* Ga3AlN4 (P-43m): HSE06@PBE calculated largest E_g near the Fermi energy 3.652 eV, calculated energy separation between the highest filled and lowest empty states 3.652 eV; vs measured: Al0.25Ga0.75N (alloy): optical gap = 4.2 eV (film, nanostructure, 10 K, approximate absorption edge, waveguide layer in GaN quantum dot heterostructure, photoluminescence excitation)
* Sr4MgZnN4 (Cmmm): r²SCANh calculated largest E_g near the Fermi energy 1.041 eV, calculated energy separation between the highest filled and lowest empty states 1.041 eV
* BiNbO4 (Pnna), N substituting for O (2-fold site), 1 in 32: HSE06 (remark: doubtful) calculated largest E_g near the Fermi energy 2.183 eV; vs measured: undoped BiNbO4 (Pnna): band gap = 3.08 eV (powder, diffuse reflectance)
* TiSiN2O (Cc), neutral Si-on-Ti antisite, 40-atom cell: PBE calculated largest E_g near the Fermi energy 2.421 eV, calculated energy separation between the highest filled and lowest empty states 2.421 eV